Within PBE+D3(BJ), InGaS2 (P-6m2) (-3% uniaxial strain along [0001]) is found to have a lowest optical-branch frequency at the BZ center (negative for an imaginary mode) of 30.98 cm-1.
B2 YRh (Pm3̄m, #221) (ε = -2.25% along [001], all other strain components zero) was studied in LDA, where its lowest optical-branch frequency at the BZ center (negative for an imaginary mode) equals 155.8 cm-1.
Within PBEsol, hexagonal close-packed Re (+1.6% axial strain in the [11̄00] direction) is found to have a lowest optical-branch frequency at the BZ center (negative for an imaginary mode) of 86.64 cm-1.
A sheet of MoS2 (+1.6% uniaxial strain in its plane, at right angles to a shortest lattice vector) was studied in LDA, where its lowest optical-branch frequency at the BZ center (negative for an imaginary mode) equals 285.5 cm-1.
Within SevenNet-l3i5+D3(BJ) (machine-learned potential), trigonal ScAl₃N₄ (P3m1, #156) is found to have a lowest optical-branch frequency at the BZ center (negative for an imaginary mode) of 113.0 cm-1.
Within r²SCAN, rocksalt ScN (Fm3̄m, #225) (-3% (001) biaxial strain) is found to have a lowest optical-branch frequency at the BZ center (negative for an imaginary mode) of 218.2 cm-1.
L12 Fe₃Pt was studied in PBEsol, where its lowest optical-branch frequency at the BZ center (negative for an imaginary mode) equals 138.6 cm-1.
Fe5Ni (P-6m2) was studied in MACE-MPA-0 (machine-learned potential) (remark: not the ground state), where its lowest optical-branch frequency at the BZ center (negative for an imaginary mode) equals 41.93 cm-1.
Within PBEsol, GaAl2As3 (P3m1) (+1.2% biaxial strain in the (0001) plane) is found to have a lowest optical-branch frequency at the BZ center (negative for an imaginary mode) of 58.27 cm-1.
monoclinic HfTiV₂Si₄ (Pm, #6) was studied in PET-OMat-S (machine-learned potential), where its lowest optical-branch frequency at the BZ center (negative for an imaginary mode) equals 142.7 cm-1.
Within PBE, orthorhombic Sn₂GeSiO₈ (Cmm2, #35) (-1.5% (010) biaxial strain) is found to have a lowest optical-branch frequency at the BZ center (negative for an imaginary mode) of 125.3 cm-1.
As measured, unstrained La2O3 (P-3m1) has an electronic permittivity of 4 (from refractive index squared) and a refractive index of 2.03 (at 589 nm). Within PBEsol, A-La₂O₃ (+0.75% (101̄0) biaxial strain) is found to have a lowest optical-branch frequency at the BZ center (negative for an imaginary mode) of 102.3 cm-1, an average ε∞ of 4.857 and an orientationally averaged refractive index in the long-wavelength limit of 2.204.
hexagonal SiAs₂O₇ (P6₃/m, #176) was studied in MACE-MPA-0 (machine-learned potential), where its lowest optical-branch frequency at the BZ center (negative for an imaginary mode) equals -29.97 cm-1.
Within PET-MAD-S 1.6 (machine-learned potential), antiperovskite Sc3AlC (Pm-3m) (on the lattice of Sc3GaC) is found to have a lowest optical-branch frequency at the BZ center (negative for an imaginary mode) of 208.3 cm-1.
Experiment gives SiO2 (P41212) an electronic permittivity of 2.21 (in the basal plane). α-cristobalite SiO2 (P41212) was studied in PBE, where its lowest optical-branch frequency at the BZ center (negative for an imaginary mode) equals 38.95 cm-1 and its average ε∞ equals 2.220.
N-phase NaNbO₃ was studied in r²SCAN, where its lowest optical-branch frequency at the BZ center (negative for an imaginary mode) equals 100.7 cm-1.
Within r²SCAN, hexagonal ReB2 (P63/mmc) (-1% uniaxial strain along [1-100]) is found to have a lowest optical-branch frequency at the BZ center (negative for an imaginary mode) of 153.1 cm-1.
Within PBEsol, anti-Ruddlesden-Popper Sr4Sb2O (I4/mmm) is found to have a lowest optical-branch frequency at the BZ center (negative for an imaginary mode) of -39.12 cm-1.
Ce2Cl3Br3 (Pm) was studied in PET-OMat-S (machine-learned potential), where its lowest optical-branch frequency at the BZ center (negative for an imaginary mode) equals 65.59 cm-1.
Within rev-vdW-DF2, trigonal MnBr₂ (P3̄m1, #164) (fixed CoBr₂ cell) is found to have a lowest optical-branch frequency at the BZ center (negative for an imaginary mode) of 94.74 cm-1.
Within PBEsol, tetragonal In₄PAs₂Sb (I4̄2m, #121) is found to have a lowest optical-branch frequency at the BZ center (negative for an imaginary mode) of 47.13 cm-1.
Within SevenNet-l3i5 (machine-learned potential), hexagonal Ni₄GeSn (P6̄m2, #187) is found to have a lowest optical-branch frequency at the BZ center (negative for an imaginary mode) of -49.44 cm-1.
211 MAX phase Nb₂CAl was studied in r²SCAN, where its lowest optical-branch frequency at the BZ center (negative for an imaginary mode) equals 85.04 cm-1.
cubic Ge₅SiN₈ (F4̄3m, #216) was studied in PBE, where its lowest optical-branch frequency at the BZ center (negative for an imaginary mode) equals 140.3 cm-1, its average ε∞ equals 6.693, its orientationally averaged refractive index in the long-wavelength limit equals 2.587 and its birefringence Δn (ne − no) equals 0.000.
rhombohedral Pb₆MgSe₇ (R3̄m, #166) was studied in GFN1-xTB (tight binding), where its lowest optical-branch frequency at the BZ center (negative for an imaginary mode) equals -42.09 cm-1.
orthorhombic Ge₃Si₅ (Pmm2, #25) (ε_biax = +3% in the (001) plane, all other strains zero) was studied in Tersoff (force field), where its lowest optical-branch frequency at the BZ center (negative for an imaginary mode) equals 115.7 cm-1.
Within PET-OMAD-S (machine-learned potential), orthorhombic ZrAg₅Sn₂ (Pmm2, #25) (remark: doubtful: it relaxed to a cell whose proportions differ from the given one's by over 8%) is found to have a lowest optical-branch frequency at the BZ center (negative for an imaginary mode) of 58.59 cm-1.
rhombohedral GeSi₃ (R3m, #160) (-3% (0001) biaxial strain) was studied in PBEsol, where its lowest optical-branch frequency at the BZ center (negative for an imaginary mode) equals 87.56 cm-1.
Within SevenNet-l3i5 (machine-learned potential), monoclinic Ca₂BiTaO₆ (P2₁/c, #14) is found to have a lowest optical-branch frequency at the BZ center (negative for an imaginary mode) of -71.66 cm-1.
MgPbS2 (Pmmn) (+2% uniaxial strain along [100], other dimensions held) was studied in PBEsol, where its lowest optical-branch frequency at the BZ center (negative for an imaginary mode) equals -71.06 cm-1, its average ε∞ equals 9.547 and its orientationally averaged refractive index in the long-wavelength limit equals 3.090.
Within LDA, PbSnSeTe (R3m) is found to have a lowest optical-branch frequency at the BZ center (negative for an imaginary mode) of 27.22 cm-1.
Within PBEsol, ZnO (-3% (0001) biaxial strain) is found to have a lowest optical-branch frequency at the BZ center (negative for an imaginary mode) of 79.07 cm-1.